Simulation summary

formula	symmetry	system	method	remark	result	measured
tetragonal MgLuCu2	#123	-	HSE06	without LO-TO splitting	top zone-centre optical mode 239 1/cm	-
monoclinic La4InSbSe2	#10	-	PBEsol	-	compression modulus 61 GPa	-
monoclinic C16H6Cl2N4	#14	at 4 GPa	HSE06+D3(BJ)	-	average volume per atom 9.5 Å^3/atom	C16H6Cl2N4 (P21/c) at ambient pressure: volume = 11.69 Å³/atom (296 K, diffraction)
wurtzite MgTe	-	-1.5% uniaxial strain along [11-20]	MS0	-	CBM effective mass 0.20 mₑ	-
hexagonal MgZrPd2	#194	-	TM	-	formation energy -0.57 eV per atom	-
orthorhombic Sn2BAs	#63	-	HSE06	-	calculated band gap 0.00 eV	-
monoclinic Au2Cu3	#12	-	PBEsol	-	formation energy -0.04 eV per atom	-
monoclinic AuAg2Te2	#12	+2.4% biaxial strain in the (010) plane, other dimensions held	PBEsol	-	DOS near E_F (about ±0.2 eV) 0.290 states/eV per atom; ΔE vs. the undeformed cell 4.020 meV per atom; average in-plane stress (tensile positive) 1.161 GPa	-